DFT results

Formula	Space group	experimental value	Method	Remark	Enthalpy of formation [eV atom⁻¹]
Ag₃CuPd₂Sn₂	Pm, #6	-	DFT-r2SCAN	-	-0.15
ordered Sn₀.₅Ge₀.₂₅Si₀.₂₅O₂	Cmm2, #35	-	DFT-PBE	-	-1.80
Li₂MgIn	Fm3̄m, #225	-	DFT-PBEsol	-	-0.25
K3SbS4	I-43m	-	MACE-MPA-0 (machine-learned potential)	-	-0.89
ordered ZrGe₀.₇₅Sn₀.₂₅	P3m1, #156	-	DFT-PBE	doubtful: it includes the strain energy of another functional's geometry	-0.09
ordered WSi₁.₅Ge₀.₅	Amm2, #38	-	AM05	-	-0.37
Sb2CO5	Imm2	-	DFT (LDA)	-	-1.39
spinel Cd₂SnO₄	-	-	r2SCAN+rVV10	doubtful: it includes the strain energy of another functional's geometry	-1.50
Sr6CN2Te	P4/mmm	-	DFT-r2SCAN	-	-0.52
MoSnPt₂S₈	C2/m, #12	-	DFT-PBEsol	doubtful: it includes the strain energy of another functional's geometry	-0.42
CaCuOS	Pmmm, #47	-	DFT-PBEsol	-	-1.28
Li4Mg2SiGeO8	Pm	-	DFT-PBEsol	-	-2.43
PbSi₉	I4̄m2, #119	-	DFT-r2SCAN	doubtful: it includes the strain energy of another functional's geometry	0.13
NbSnBi	Cc, #9	-	DFT-PBE	-	-0.05
Ag₂FCl	P4/mmm, #123	-	DFT-PBE	doubtful: it includes the strain energy of another functional's geometry	-0.64
NbWS₃Se	P3m1, #156	-	PBE+D3(BJ)	-	-0.96
CoCuAg₂	P4/mmm, #123	-	DFT-PBEsol	-	0.30
Mn₃Cu₂O₅	R3̄m, #166	-	DFT (LDA)	doubtful: it includes the strain energy of another functional's geometry	-1.16
AgSb	P63/mmc	-	DFT-PBEsol	-	0.07
alpha-quartz SiO₂	-	formation enthalpy -910.9 kJ/mol (298 K, Kubaschewski thermochemical tables)	DFT-PBE	-	-2.79
LiAlO2	P3m1	LiAlO2 (P41212): formation enthalpy -1190 kJ/mol (298 K, Kubaschewski's thermochemical tables)	DFT-PBEsol	-	-2.52
AgAuI₂	P3m1, #156	-	PBE+D3(BJ)	-	-0.23
CdCoTe₂	P4̄m2, #115	-	MACE-MPA-0 (machine-learned potential)	-	-0.08
Ta3Nb3C2N	P3	-	SevenNet-l3i5 (machine-learned potential)	-	-0.66
LiNbO₂S	Cc, #9	-	DFT-PBEsol	-	-2.00
ordered ZnSe₀.₅Te₀.₅	P3m1, #156	-	DFT (LDA)	-	-0.50
TiAl	Pmm2	TiAl (P4/mmm): formation enthalpy -72.81 kJ/mol, or -0.3773 eV/atom	DFT (LDA)	doubtful: it includes the strain energy of another functional's geometry	-0.23
Rb₂SiF₆	Fm3̄m, #225	formation enthalpy -678.4 kcal/mol (298 K)	MS2	-	-3.06
TiWB₃	Cmcm, #63	-	DFT-PBEsol	-	-0.58
ordered Sn₀.₁Si₀.₄Ge₀.₅	R3m, #160	-	PET-OMat-S (machine-learned potential)	-	0.06
PbTi₂SnO₆	P4/mmm, #123	-	DFT-PBEsol	-	-2.34
La₂CoTiO₆	P4/mmm, #123	-	RPBE	doubtful: it includes the strain energy of another functional's geometry	-2.57